Simulation summary

PbCd₂F₆ (I4/mmm), (001) plane strained biaxially by +3%, remaining dimensions unchanged / HSE06@PBE / calculated minimum direct energy gap: 4.686 eV
LiH (Fm-3m), +0.8% uniaxial strain along [111] / PET-OMAD-S (machine-learned potential) / energy relative to the unstrained structure: 0.136 meV per atom / longitudinal stress in uniaxial tension (+) or compression (−): 0.754 GPa
Mn₂GaAlO₅ (P6₃/mmc) / r2SCAN / highest spin magnetic moment among all atomic sites: 4.450 μB
La₂AlInGeSi (Imm2), +0.75% [100] uniaxial strain / LDA / mean density of states in a window of roughly ±0.2 eV centred on EF: 0.231 states/eV per atom
barium nickel vanadate (BaNi₂V₂O₈) (R3̄) / CHGNet 0.3.0 (machine-learned potential) / atomic volume: 13 Å³/atom; vs expt.: volume = 12.58 Å³/atom (diffraction)
HfGe₂NbO₈ (C222), uniaxial strain ∥ [010]: +2.4%, transverse dimensions constant / PET-OMat-S (machine-learned potential) / energy relative to the unstrained structure: 4.559 meV per atom / longitudinal stress in uniaxial tension (+) or compression (−): 4.605 GPa
CuAl₃ (P4/mmm) / r2SCAN / ΔHf: -0.1 eV atom⁻¹
trimagnesium diphosphide (Mg₃P₂) (P3̄m1) / r2SCAN / electron effective mass m*: 0.34 m₀
Zr₂TiSnTe₈ (P2/m), +3% [100] uniaxial strain / LDA / mean density of states in a window of roughly ±0.4 eV centred on EF: 0.445 states/eV per atom / energy relative to the unstrained structure: 2.471 meV per atom / longitudinal stress in uniaxial tension (+) or compression (−): 0.957 GPa
copper cobalt tin selenide (Cu₂CoSnSe₄) (Fmm2), +0.75% shear deformation between [100] and [010] / LDA / calculated bandgap: 0.0 eV
Fe₃CoNi₂ (C2/m), ε_biax = +2% in the (001) plane / PBE / net magnetization: 1.8 μB per atom
niobium monophosphide (NbP) (I4₁md), ε_biax = -2% in the (001) plane / PET-MAD-S 1.6 (machine-learned potential) / lowest zone-centre optic mode frequency (negative when imaginary): 178.1 cm^-1
HfZrCN (R3m), ε_biax = -3.6% in the (101̄0) plane / PBEsol / lattice constant c: 15.31 Å / crystallographic density Dx: 10.73 g/cc / average nearest-neighbor distance: 2.230 Å / smallest first-neighbour distance of nitrogen: 2.221 Å / distance from nitrogen to the furthest atom in its first coordination sphere: 2.311 Å / strain component in the direction normal to (101̄0): 2.211 %
InGaAl₂O₆ (R3), 2 GPa / HSE06@PBE / calculated minimum direct energy gap: 4.893 eV
A-lanthanum sesquioxide, +2% [11̄00] uniaxial strain / PBEsol / calculated bandgap: 3.7 eV; vs expt.: unstrained La2O3 (P-3m1): band gap = 6.0 eV
Y₃Sc₄AlN₈ (Pm) / PET-OMat-S (machine-learned potential) / lowest zone-centre optic mode frequency (negative when imaginary): 105.4 cm^-1
BiSbSeTe2 (R3m), +1.5% biaxial strain in the (0001) plane / PBE+D3(BJ) / lowest zone-centre optic mode frequency (negative when imaginary): 44.85 cm^-1
GeTaCSn (Pmm2) / PBE / mean density of states in a window of roughly ±0.2 eV centred on EF: 0.571 states/eV per atom
β-plumbous fluoride, 2.5 GPa / PET-MAD-S 1.6+D3(BJ) (machine-learned potential) / atomic volume: 17 Å³/atom; vs expt.: PbF2 (Fm-3m) at ambient pressure: volume = 18.02 Å³/atom (diffraction)
Fe (I4/mmm), -3% biaxial strain in the (100) plane, other dimensions held / PBEsol / net magnetization: 0.0 μB per atom; vs expt.: Fe (bct, I4/mmm): saturation moment per atom = 2.2 μB (40 K, 0.8 nm film on MgO(001), Au capped, polarised neutron reflection)
Au₃InBi (P2/m), ε_biax = -2% in the (001) plane / PBEsol / distance from gold to the furthest atom in its first coordination sphere: 3.542 Å / strain component in the direction normal to (001): 3.242 %
Hg₄SSeTe₂ (R3m) / Stillinger-Weber (force field) / single-crystal elastic constant C44: 15.23 GPa / polycrystalline Poisson's ratio ν (Hill average): 0.350 / vL (polycrystal): 2.945 km/s / vt (polycrystal): 1.415 km/s / θD^el: 152.6 K
NbVS₄ (P6̄m2) / LDA / mean density of states in a window of roughly ±0.2 eV centred on EF: 0.776 states/eV per atom / DOS spin polarization near EF: -15.04 % / highest spin magnetic moment among all atomic sites: 0.583 μB
Mg2ZrSnO6 (P4/mmm) / MACE-MPA-0 (machine-learned potential) / lowest zone-centre optic mode frequency (negative when imaginary): -289.4 cm^-1
Mn₂PI (R3̄m) / r2SCAN (remark: not the ground state; doubtful: it includes the strain energy of another functional's geometry) / ΔHf: -0.2 eV atom⁻¹
SiPH₆F, nanosheet / TPSS (remark: doubtful) / CBM depth below vacuum: 2.2 eV
Pt₅NiGe₃Si (Amm2), -2% [100] uniaxial strain / PBEsol / a: 7.217 Å / lattice parameter b: 3.497 Å / lattice constant c: 12.04 Å / crystallographic density Dx: 13.99 g/cc / average nearest-neighbor distance: 2.454 Å / smallest first-neighbour distance of germanium: 2.453 Å
RhCuAl₄ (P4/mmm) / PBEsol / mean density of states in a window of roughly ±0.2 eV centred on EF: 0.470 states/eV per atom
Ta3NbO10 (Pmm2), +3% uniaxial strain along [001] / r2SCAN / distance from tantalum to the furthest atom in its first coordination sphere: 2.311 Å / average transverse strain: -0.952 %
cubic caesium lead bromide (Pm3̄m), +1.6% [111] uniaxial strain / PW91 (remark: doubtful: the result may have an error that comes from the set-up or the analysis) / electron effective mass m*: 0.23 m₀
AlMoCo6 (P4/mmm) / RPBE / mean density of states in a window of roughly ±0.2 eV centred on EF: 1.249 states/eV per atom / DOS spin polarization near EF: -46.42 % / highest spin magnetic moment among all atomic sites: 1.236 μB
TaRuS₄ (P2₁/c) / MACE-MPA-0 (machine-learned potential) (remark: without LO-TO splitting) / highest Γ-point phonon frequency: 348 cm^-1